Simulation summary

| crystal | space group | case | functional | remark | result | experiment |
|---|---|---|---|---|---|---|
| ZnAlPSe | R3m | - | rSCAN | doubtful: it includes the strain energy of another functional's geometry | ΔE_f -0.8 eV per atom | - |
| tetragonal InPt6Sc | P4/mmm | - | HSE | - | computed energy gap 0.0 eV | - |
| rhombohedral HgS3SeZn3 | R3m | - | r²SCAN | doubtful | average lattice thermal conductivity at 300 K 3.642 W/m-K; phonon thermal conductivity κ_ph in the plane normal to c at 300 K 3.487 W/m-K; orientation-averaged phonon thermal conductivity at 300 K for isotopically pure material 3.748 W/m-K | - |
| trigonal PtS3Se5V3 | P3m1 | - | r²SCAN | doubtful: it includes the strain energy of another functional's geometry | ΔE_f -0.8 eV per atom | - |
| cubic Eu2FeH6 | Fm-3m | -1% biaxial strain in the (001) plane | PBEsol+SOC | - | magnetic moment per atom 1.5 μB/atom | - |
| tetragonal lithium phosphate | I-42m | - | GGA-PBEsol | without LO-TO splitting | highest Γ-point phonon frequency 988 1/cm | Li3PO4 (Pnma): highest zone-centre phonon 1153 cm⁻¹ (powder, infrared absorption) |
| PtAlGe | F-43m | on the lattice of PtAlSn | HSE | - | min. optical phonon freq. at Γ (imag. as negative) 124.2 1/cm | - |
| Rb2Sb2STe3 | P1 | - | r²SCAN | - | ΔE_f -0.7 eV per atom | - |
| cubic AlCu4Sn | F-43m | - | SCAN | doubtful: it includes the strain energy of another functional's geometry | ΔE_f 0.0 eV per atom | - |
| Mg2HgZnTe4 | Pmm2 | -0.8% biaxial strain in the (100) plane | r²SCAN | - | longest Mg–X distance (X = first-shell neighbor) 2.783 Å; strain perpendicular to the (100) plane 0.689 % | - |
| TiAl3-type Ga3Nb | - | +1.6% uniaxial strain along [001] | r²SCAN | doubtful | intraband plasma frequency ω_p (isotropic average) 2.186 eV; free-carrier plasma energy in the c direction 2.369 eV | - |
| D022 Ni3Ta | - | -1.2% biaxial strain in the (100) plane | PET-OMat-S (machine-learned potential) | without LO-TO splitting | highest Γ-point phonon frequency 245 1/cm | - |